| compound | space group | system | method | remark | result | measured |
|---|---|---|---|---|---|---|
| cubic Fe | Fm-3m, No. 225 | - | GGA-PBEsol | doubtful | volume 9.8 Å³/atom | Fe (Im-3m): volume 11.78 Å³/atom (diffraction) |
| monoclinic WMo3S5Se3 | Pm, No. 6 | +1% [010] uniaxial strain | PBE+D3(BJ) | without LO-TO splitting | highest optical phonon frequency at Γ 437 cm^-1 | - |
| NaV2O5 | Pmmn | - | GGA-PBEsol | - | maximum site-projected spin moment 0.534 μB | - |
| CdCl2-type NiCl2 | R-3m, No. 166 | biaxial ε∥ = -1%, (0001) plane | LDA | - | magnetization M 0.67 Bohr magnetons per atom | - |
| BiSbSe3 | - | free-standing 2D crystal | PET-MAD-S 1.6+D3(BJ) (machine-learned potential) | - | softest optical mode frequency at q = 0 (negative if unstable) 42.65 cm^-1 | - |
| HgZnS2 | P3m1 | -1% biaxial strain in the (11-20) plane | PET-OMat-S (machine-learned potential) | - | E_strained − E_unstrained 1.410 meV atom⁻¹; average in-plane stress (tensile positive) -0.960 GPa | - |
| orthorhombic SnGeO4 | Pmn21, No. 31 | biaxial ε∥ = +2%, (010) plane | PET-OMat-S (machine-learned potential) | - | volume 11.4 Å³/atom | - |
| orthorhombic In2Ga3P4As | Imm2, No. 44 | biaxial ε∥ = -0.8%, (010) plane | revPBE | - | calculated bandgap energy 0.96 eV | - |
| monoclinic Zr2Ti2Si3Ge | Pm, No. 6 | - | optB88-vdW | doubtful: it includes the strain energy of another functional's geometry | heat of formation -0.69 eV per atom | - |
| hexagonal WSeTe | P63mc, No. 186 | - | r2SCAN+D3(BJ)-ATM | - | static relative permittivity 13.7 | - |
| tetragonal La2GaScO6 | P4/mmm, No. 123 | - | r²SCAN | - | calculated direct band gap 3.385 eV | - |
| WMoS4 | P-6m2 | +2.4% uniaxial strain along [0001] | PBE+D3(BJ) | - | cell length a 3.149 Å; length of lattice vector c 12.39 Å; density ρ 6.368 g cm⁻³; ⟨dNN⟩ 2.405 Å; shortest W–neighbor distance in the first coordination shell 2.408 Å; maximum distance from W to its first-shell neighbors 2.408 Å | - |
| tetragonal W6RhPt | P4/mmm, No. 123 | +2% biaxial (001) strain at constant perpendicular cell length | r²SCAN | - | ⟨dNN⟩ 2.824 Å; shortest W–neighbor distance in the first coordination shell 2.819 Å; maximum distance from W to its first-shell neighbors 2.856 Å | - |
| trigonal ZnMn3Te4 | P-3m1, No. 164 | same cell size and shape as CdMn3Te4 | GGA-PBE | - | ⟨dNN⟩ 2.899 Å; average distance from the Zn site to its 8 nearest neighbors 3.027 Å | - |
| rhombohedral In2AsSb | R-3m, No. 166 | biaxial ε∥ = +1%, (10-10) plane | GGA-PBE | - | length of lattice vector c 21.75 Å; density ρ 6.641 g cm⁻³; ⟨dNN⟩ 2.927 Å; shortest In–neighbor distance in the first coordination shell 2.866 Å; maximum distance from In to its first-shell neighbors 3.116 Å; strain along the (10-10) plane normal -1.084 % | - |
| trigonal Al3P2As | P3m1, No. 156 | - | GGA-PBE | - | aggregate shear-wave velocity VS 4.002 km/s; Debye temperature (elastic) 474.6 K | - |
| cubic perovskite CsCdF3 | - | - | GLLB-SC | - | calculated bandgap energy 6.30 eV | - |
| orthorhombic HfZr2NbN4 | Cmmm, No. 65 | - | PET-OMAD-S (machine-learned potential) | - | GH 141.0 GPa; modulus of elasticity (Hill average) 358.1 GPa | - |
| monoclinic Pd2MnNiO4 | C2/m, No. 12 | same cell size and shape as Pd2CoNiO4 | GGA-PBE | - | ⟨dNN⟩ 1.935 Å; average distance from the Mn site to its 6 nearest neighbors 1.919 Å | - |
| rhombohedral YSc2InN4 | R-3m, No. 166 | ε = -3.6% along [0001], all other strain components zero | HSE | - | calculated direct band gap 2.722 eV | - |
| cubic Cs2TlNiF6 | Fm-3m, No. 225 | under an applied pressure of 10 GPa | RPBE | - | volume 16.5 Å³/atom | - |
| monoclinic ZrSi2CGe2 | Cm, No. 8 | - | GGA-PBE | doubtful | DOS near EF (about ±0.2 eV) 0.324 states/eV per atom | - |
| GeSb2S4 | - | free-standing 2D crystal, in-plane uniaxial ε = -1.2%, ⊥ shortest lattice translation | HSE | doubtful | conduction band minimum below the vacuum level 4.76 eV | - |
| bcc Na | - | - | LDA | - | volume 33.0 Å³/atom | volume 37.98 Å³/atom (78 K, diffraction) |